Calculations on Ti₂CrCN₂ [No. 42] with HSE06 yield a net magnetic moment μ of 0.00 μB/atom.

Calculations on VSeS [Pm] with rev-vdW-DF2 yield a net magnetic moment μ of 0.11 μB/atom.

With r²SCAN, we obtain for calcium iron silicide (CaFe₂Si₂) [No. 139] (uniaxial strain ε = -2% along [001]) a net magnetic moment μ of 0.81 μB/atom.

With HSE06+D3(BJ), we obtain for VSnNbS6 [Cm] a net magnetic moment μ of 0.22 μB/atom.

With rev-vdW-DF2, we obtain for hafnium vanadium sulfide (Hf₂VS₆) [No. 148] (biaxially strained by +3% in the (0001) plane, cell otherwise fixed) a net magnetic moment μ of 0.11 μB/atom.

With PBEsol, we obtain for PuOs2Sn2 [I4/mmm] a net magnetic moment μ of 1.05 μB/atom.

Calculations on MnPt₃Co₂ intermetallic [No. 25] with PBEsol yield a net magnetic moment μ of 1.31 μB/atom.

Calculations on GdPdAl intermetallic [No. 62] with r²SCAN yield a net magnetic moment μ of 2.44 μB/atom.

With HSE12, we obtain for lithium nickel bromide (Li₂NiBr₅) [No. 8] (+0.8% isotropic strain within the (010) plane) a net magnetic moment μ of 0.00 μB/atom.

With r²SCAN+SOC, we obtain for strontium iron oxide (SrFe₂O₆) [No. 193] (remark: not the ground state) a net magnetic moment μ of 0.67 μB/atom.

With PBEsol, we obtain for Pd₃Pt₂Ni₃ intermetallic [No. 160] (under 4 GPa) a net magnetic moment μ of 0.45 μB/atom.

Calculations on Co₄CuNiAl₂ intermetallic [No. 65] with rMS-RPBEl yield a net magnetic moment μ of 0.73 μB/atom.

With r²SCAN, we obtain for Ti₄CoIr₈Al₃ intermetallic [No. 123] (under 8 GPa) a net magnetic moment μ of 0.18 μB/atom.

Calculations on MnFeNi₄Ga₂ intermetallic [No. 123] with r²SCAN yield a net magnetic moment μ of 1.12 μB/atom.

Calculations on VPd3 [Pm-3m] (spins tetrahedral) with PBEsol yield a net magnetic moment μ of 0.00 μB/atom.

With BEEF-vdW, we obtain for FePd₆Ni₂ intermetallic [No. 69] (-1.2% isotropic strain within the (001) plane) a net magnetic moment μ of 0.73 μB/atom.

With AM05, we obtain for CrV2ZnN [P4/mmm] (on the lattice of CrFe2ZnN) a net magnetic moment μ of 0.00 μB/atom.

Calculations on stannite Cu₂MnSnS₄ [No. 121] (uniaxial strain ε = -0.5% along [001]) with LDA yield a net magnetic moment μ of 0.59 μB/atom. As measured, unstrained Cu2MnSnS4 (I-42m) has a saturation moment per atom of 0.5875 μB (in a saturating field, 1.4 K, vibrating-sample magnetometry).

Calculations on ZrCo₅ intermetallic [No. 191] with HSEsol yield a net magnetic moment μ of 1.32 μB/atom.

Calculations on W₂Co₃Al intermetallic [No. 123] (keeping the Ti₂Co₃Al lattice) with PBEsol+SOC yield a net magnetic moment μ of 0.63 μB/atom.

With HISS, we obtain for Eu2H3Cl [P-3m1] (+2.4% biaxial strain in the (0001) plane) a net magnetic moment μ of 2.33 μB/atom.

With SCAN+rVV10, we obtain for Ni₅PdAl₂ intermetallic [No. 139] a net magnetic moment μ of 0.22 μB/atom.

With PBEsol, we obtain for molybdenum iron boride (MoFe₂B₄) [No. 71] a net magnetic moment μ of 0.20 μB/atom.

Calculations on ZrCo₃ intermetallic [No. 221] with r²SCAN yield a net magnetic moment μ of 0.67 μB/atom.